Calculated properties

Task: estimate the GFN1-xTB (tight binding) result for hexagonal SnGe (No. 194) (remark: doubtful: it relaxed to a cell whose proportions differ from the given one's by over 8%).
Answer: bulk modulus B 98 GPa

Task: estimate the SevenNet-0+D3(BJ) (machine-learned potential) result for hexagonal bismuth trifluoride (BiF3) (No. 194).
Answer: average volume per atom 12.9 Å³ per atom
As measured, BiF3 (Fm-3m) has a volume of 12.10 Å³/atom (295 K, diffraction).

Task: estimate the SCAN result for orthorhombic MoW2Si6 (No. 21) (+1.5% axial strain along [100] at fixed cross-section) (remark: doubtful: the gap is so narrow that the bands may be crossed or inverted).
Answer: calculated electronic band gap 0.13 eV

Task: estimate the DFT-PBEsol result for monoclinic TiSiN2O (No. 9).
Answer: average volume per atom 14.1 Å³ per atom

Task: estimate the PET-OMat-S (machine-learned potential) result for cubic NiCo3Fe4 (No. 229) (+1% uniaxial deformation along [111]).
Answer: average volume per atom 11.5 Å³ per atom

Task: estimate the DFT-PBEsol result for Hf2ZrTiO8 (P-42m) (+1.5% uniaxial strain along [100]) (remark: doubtful).
Answer: m_h* (harmonic average over directions) 2.463 mₑ

Q: What does DFT (LDA) give for cubic aluminum antimonide (AlSb) (No. 216)?
A: The average volume per atom is 28.8 Å³ per atom.
Measurements on it find a volume of 28.86 Å³/atom (diffraction).

Task: estimate the DFT-PBE result for monoclinic Zn4Se3Te (No. 8) (+2% uniaxial deformation along [010]).
Answer: average volume per atom 25.2 Å³ per atom

Q: What does DFT (r2SCAN) give for a 2D sheet of CrVCl6 (biaxially strained in plane by +3%)?
A: The electron work function is 6.36 eV.

Q: What does optB88-vdW give for tetragonal InScN2 (No. 123) (+1.5% uniaxial deformation along [001])?
A: The calculated electronic band gap is 0.20 eV.

Task: estimate the DFT-PBEsol result for bcc Fe (Im-3m) (-2.4% uniaxial strain along [001]).
Answer: magnetic moment per atom 2.10 μ_B/atom
Experiment gives unstrained Fe (Im-3m) a saturation moment per atom of 2.22 μB (magnetization).

Q: What does PBE+rVV10L give for trigonal Nb2TaHfN4 (No. 156) (P3m1 configuration, 10% heteroatomic pairs) (remark: doubtful: the average over energy may be far from the value at the Fermi level itself, and can even change the other way)?
A: The DOS within ~0.4 eV of E_F is 0.261 states/eV per atom.

Q: What does rVV10 give for trigonal Pt3S4Se2 (No. 164) (+3% (0001) biaxial strain)?
A: The strain component in the direction normal to (0001) is -4.952 %.

Task: estimate the DFT-PBE result for Ge3SSeTe (Cm) (+2.25% shear strain between [010] and [001]) (remark: doubtful).
Answer: m_h* (harmonic average over directions) 0.187 mₑ

Task: estimate the DFT-PBE result for tetragonal NbHf3O8 (No. 115) (-2% (001) biaxial strain).
Answer: mean in-plane stress σ_∥ (positive = tensile) -11.74 GPa

Q: What does PW91 give for tetragonal AlIn2Lu (No. 123)?
A: The stiffness matrix element C44 is 29.74 GPa, the ν_H is 0.287, the longitudinal acoustic velocity (polycrystalline average) is 3.563 km s⁻¹, the polycrystalline transverse sound velocity is 1.948 km s⁻¹ and the Θ_D (elastic) is 229.1 K.

Q: What does DFT (r2SCAN) give for PbNi2TlF9 (C2/c)?
A: The magnetic moment per atom is 0.00 μ_B/atom.

Task: estimate the SevenNet-l3i5 (machine-learned potential) result for tetragonal Cd4CBr4 (No. 139).
Answer: ΔH_f -0.16 eV atom⁻¹

Q: What does WC give for LuHf2Zr (Pmm2)?
A: The ΔH_f is 0.03 eV atom⁻¹.

Q: What does DFT (r2SCAN) give for HfZn2Ga (P4/mmm)?
A: The average volume per atom is 16.0 Å³ per atom.

Task: estimate the DFT (LDA) result for tetragonal ZrHfCa2O6 (No. 123) (pressure: 10 GPa).
Answer: calculated smallest valence-to-conduction band gap at the same k-point 3.555 eV

Task: estimate the DFT-PBEsol result for ZnIn2Se4 (C2).
Answer: average volume per atom 26.5 Å³ per atom
When ZnIn2Se4 (I-4) is measured, the volume is 26.60 Å³/atom (diffraction).

Q: What does r2SCAN+D3(BJ) give for trigonal MoNbSe3Te (No. 156) (+1% (0001) biaxial strain)?
A: The lattice constant a is 3.464 Å, the cell parameter along the c axis is 13.18 Å, the volumetric mass density is 6.710 g/cm³, the average nearest-neighbor distance is 2.604 Å, the distance from tellurium to the closest atom in its first coordination shell is 2.782 Å and the distance from Te to its farthest first-shell neighbor is 2.782 Å.

Q: What does PET-OMat-S (machine-learned potential) give for monoclinic MoWNb2 (No. 10) (remark: without LO-TO splitting)?
A: The maximum zone-center phonon frequency (no LO-TO splitting) is 260 cm⁻¹.